Compound, Space group, System, experiment, Theory, Theoretical bandgap [eV]
LaSc4Ni5, P4/mmm, -, -, DFT (PBEsol), 0.0
tetragonal O₃SrTi, I4/mcm, -, "band gap 3.26 eV (perovskite, single crystal, 3 K, optical absorption)", HSE06 hybrid DFT, 3.4
MgYRh4Sb2, R-3m, "(11-20) surface, 8.9 Å film", -, HSE06 hybrid DFT, 0.0
Bi₂CuO₄ (100), I4/mmm, 5.9 Å thick layer, bulk Bi2CuO4 (P4/ncc): optical gap 1.76 eV (UV-vis absorption edge), HSE06 hybrid DFT, 0.0
InBP2, R3m, "(11-20) surface, 3.6 Å film", -, HISS, 1.8
Ca₅Se₆Sr, P6̄2m, -, -, r2SCAN meta-GGA, 2.1
WSnS4, C2/m, -, -, DFT-LDA, 0.0
Ca₆HfS₂Se₆, I4/mmm, -, -, LAK, 2.5
Ag₂Au₆InSb, C2, -, -, optB86b-vdW, 0.0
Hf₄Se₃Te, C2, -, -, HSE06 hybrid DFT, 0.0
Cs2GeBr6, Fm-3m, -, -, HSE06 hybrid DFT, 2.2
BiLa₂N (100), P4/nmm, 9.5 Å thick layer, -, HSE06 hybrid DFT, 0.9
SnYbZn (101̄0), P6₃mc, 15.9 Å thick layer, "bulk SnYbZn (P63mc): band gap 0 eV (metallic, no gap)", HSE06 hybrid DFT, 0.0
AuNb₂Ta₃, P4/mmm, -, -, r2SCAN+SOC, 0.0
C₅HfTi₄ (110), I4/mmm, 8.7 Å thick layer, -, r2SCAN+rVV10, 0.0
CaSe₄Y₂ (110), Imma, 8.7 Å thick layer, -, r2SCAN meta-GGA, 2.0